Simulation summary

CHGNet 0.3.0 (machine-learned potential) run on Cs2NaScF6 in Fm-3m finished: isotropic aggregate VP = 3.310 km s⁻¹, transverse elastic wave velocity in the polycrystal = 1.730 km s⁻¹, elastic-constant Debye temperature TD = 219.1 K
GGA-PBEsol run on SnSi3Ge4 in Amm2, -1.2% biaxial strain in the (001) plane finished: calculated bandgap = 0.00 eV
WC run on TmNiAs in F-43m, on the lattice of TmNiSb (remark: doubtful: the cells may be in different spin or electronic states, so their differences needn't come from the stated change) finished: electronic DOS in a window of about ±0.2 eV centered on the Fermi energy = 3.341 states/eV per atom, ⟨vF⟩ = 0.554 10⁵ m/s, spin polarization around the Fermi energy = -87.80 %, max. atomic spin moment ms = 1.615 μ_B
GGA-PBE run on Zr2CS2 in I4/mmm (remark: doubtful: it includes the strain energy of another functional's geometry) finished: ΔHf = -0.86 eV/atom
PET-OMat-S (machine-learned potential) run on Fe2CoPd in Cmmm, -1% biaxial strain in the (010) plane finished: V/N = 12.7 Å^3/atom
GGA-PBE run on CdSnAs2 in P3m1, at 3 GPa finished: electronic DOS in a window of about ±0.2 eV centered on the Fermi energy = 0.193 states/eV per atom, ⟨vF⟩ = 2.984 10⁵ m/s
GGA-PBEsol run on AsSbSTe2, 2D slab (remark: doubtful) finished: VBM depth below vacuum = 4.61 eV
PBE+SOC run on CoTe in P63/mmc, -0.75% biaxial strain in the (0001) plane finished: calculated bandgap = 0.00 eV
r²SCAN run on InGa3Al4N8 in Cm finished: V/N = 11.4 Å^3/atom
HSE06@PBE run on Pb2ZrSnO6 in P4mm finished: calculated bandgap = 3.50 eV
DFT-LDA run on AsTe in P63/mmc, started as wurtzite finished: ⟨vF⟩ = 5.564 10⁵ m/s
SCAN run on InAlMgO4 in R3m (remark: doubtful: it includes the strain energy of another functional's geometry) finished: ΔHf = -2.73 eV/atom
r²SCAN run on CsCl-type TiFe finished: V/N = 12.7 Å^3/atom [observed: volume = 13.18 Å³/atom (diffraction)]
GGA-PBEsol run on CeLaZn4 in Imm2, -0.75% biaxial strain in the (001) plane finished: magnetization M = 0.06 μB per atom
r²SCAN run on WMo2N3 in P-6m2, +2% biaxial strain in the (11-20) plane, other dimensions held finished: mean nearest-neighbour distance = 2.194 Å, shortest Mo–neighbor distance in the first coordination shell = 2.189 Å, first-shell Mo bond distance (max.) = 2.247 Å
r²SCAN run on Al2B3N3P2 in Cm finished: V/N = 10.1 Å^3/atom
GGA-PBEsol run on FeVO4-II, +0.75% shear strain between [010] and [001] finished: mean nearest-neighbour distance = 1.750 Å, shortest V–neighbor distance in the first coordination shell = 1.676 Å, first-shell V bond distance (max.) = 1.771 Å
PET-OMAD-S (machine-learned potential) run on Au3In2Sn in C2/m finished: ΔHf = -0.10 eV/atom
GGA-PBEsol run on Pt3CuAl4 in R3 finished: electronic DOS in a window of about ±0.2 eV centered on the Fermi energy = 0.237 states/eV per atom
SevenNet-0 (machine-learned potential) run on SnSrHf2O6 in P4/mmm finished: compression modulus = 171 GPa
GGA-PBE run on YMn2O4 in C2/c, +2% biaxial strain in the (001) plane, other dimensions held (remark: not the ground state) finished: magnetization M = 1.29 μB per atom
rev-vdW-DF2 run on MnFeP2S6 in C2, +2.25% uniaxial strain along [010], other dimensions held finished: magnetization M = 0.81 μB per atom
r²SCAN run on 10H-SiC in P3m1, +2% uniaxial strain along [1-100] finished: hole eff. mass (directional harmonic avg.) = 0.613 m0, strain energy per atom = 6.261 meV/atom, σ (uniaxial, tension positive) = 9.743 GPa [observed: unstrained SiC (phase not stated): hole mass = 1 m_e]
r²SCAN run on Ba10InAl10Sb in Pmm2 finished: electronic DOS in a window of about ±0.4 eV centered on the Fermi energy = 0.453 states/eV per atom